Calculated properties

[r²SCAN] B5Fe12Si [I422]: atomic volume = 9.5 Å³/atom
[r2SCAN+rVV10] AgInSSe [I212121]: atomic volume = 25.8 Å³/atom
[r²SCAN] Nb3Si2 [P4/mbm]: atomic volume = 15.9 Å³/atom
[r2SCAN+rVV10] BaCl4Zn [I41/a]: atomic volume = 27.4 Å³/atom; vs measured: BaCl4Zn (Pbcn): volume 28.37 Å³/atom (diffraction)
[r²SCAN] Ga3Th4Zn [Imm2]: atomic volume = 25.6 Å³/atom
[r²SCAN] orthorhombic palladium diselenide: atomic volume = 23.1 Å³/atom; vs measured: volume 21.20 Å³/atom (diffraction)
[r2SCAN+rVV10] 16H polytype of CdI2 [P63mc]: atomic volume = 35.9 Å³/atom; vs measured: volume 35.47 Å³/atom (diffraction)
[r2SCAN+rVV10] BrSTb [P21/c]: atomic volume = 25.7 Å³/atom
[r²SCAN] In2AlSb3 [I-4m2]: atomic volume = 33.1 Å³/atom
[r²SCAN] CaGeO3 perovskite [Pnma]: atomic volume = 10.4 Å³/atom; vs measured: volume 10.32 Å³/atom (diffraction)
[GGA-PBEsol] CoIn [P6/mmm]: atomic volume = 16.8 Å³/atom
[r²SCAN] C2Mo2Nb [R-3m]: atomic volume = 12.0 Å³/atom
[r2SCAN+rVV10] MgSe3Zn2 [Cmc21]: atomic volume = 23.6 Å³/atom
[r2SCAN+rVV10] C2KNdO6 [Pc]: atomic volume = 13.2 Å³/atom
[r2SCAN+rVV10] Al2As4MgSn [I-42m]: atomic volume = 24.9 Å³/atom
[r²SCAN] Ca9Ge3O2 [P-3m1]: atomic volume = 23.0 Å³/atom
[r²SCAN] B2CaHfO6 [R-3]: atomic volume = 11.2 Å³/atom
[r2SCAN+rVV10] InNaTe2 [I4/mcm]: atomic volume = 30.9 Å³/atom; vs measured: volume 31.53 Å³/atom (diffraction)
[rev-vdW-DF2] 9R lithium: atomic volume = 20.2 Å³/atom; vs measured: volume 21.06 Å³/atom (20 K, diffraction)
[r2SCAN+rVV10] Na2PdS2 [Cmc21]: atomic volume = 19.6 Å³/atom
[r2SCAN+rVV10] Ag2ZnSiSeS3 [Cm]: atomic volume = 21.2 Å³/atom
[r2SCAN+rVV10] Rb2SnAs2O6 [R-3m]: atomic volume = 15.9 Å³/atom
[r2SCAN+rVV10] CdCu2GeSTe3 [Cm]: atomic volume = 25.8 Å³/atom
[r²SCAN] AsCuGeHf [P4/nmm]: atomic volume = 16.3 Å³/atom
[r²SCAN] Ba2In3Pt [Cm]: atomic volume = 30.7 Å³/atom
[r2SCAN+rVV10] Li3Pd4Te [I4/mmm]: atomic volume = 14.4 Å³/atom
[HSE06+D3] GST124 (GeSb2Te4) [R-3m]: atomic volume = 28.9 Å³/atom
[HSE] Cd2Si2SbAs3 [C2]: atomic volume = 25.4 Å³/atom
[r²SCAN] As2CoO6 [P-31m]: atomic volume = 9.9 Å³/atom
[r²SCAN] Al3BN4 [Pmn21]: atomic volume = 9.2 Å³/atom
[r²SCAN] Ba4Zn3Ga [Pmm2]: atomic volume = 34.6 Å³/atom
[r2SCAN+rVV10] Hg2SnGeAs4 [I-4]: atomic volume = 26.5 Å³/atom